Benchmark for cubic double perovskite Ba2BiSbO6

### Volume
| source | value | notes |
|---|---|---|
| PET-OMat-S+D3(BJ) (machine-learned potential) | 16.02 Å³/atom | calculated |
| HSE06 hybrid DFT | 15.69 Å³/atom | calculated |
| the RPA on the volume (on r2SCAN's orbitals) | 15.67 Å³/atom | calculated |
| DFT (PBE) | 16.31 Å³/atom | calculated |
| PBEsol+D3 | 15.81 Å³/atom | calculated |
| MACE-MPA-0+D3(BJ) (machine-learned potential) | 16.11 Å³/atom | calculated |
| SevenNet-0 (machine-learned potential) | 16.3 Å³/atom | calculated |
| r2SCAN meta-GGA | 15.8 Å³/atom | calculated |
| measured | 15.79 Å³/atom | diffraction |

### Lattice constant a
| source | value | notes |
|---|---|---|
| DFT (PBE) | 8.674 Å | calculated |
| r2SCAN meta-GGA | 8.581 Å | calculated |
| measured | 8.579 Å | diffraction |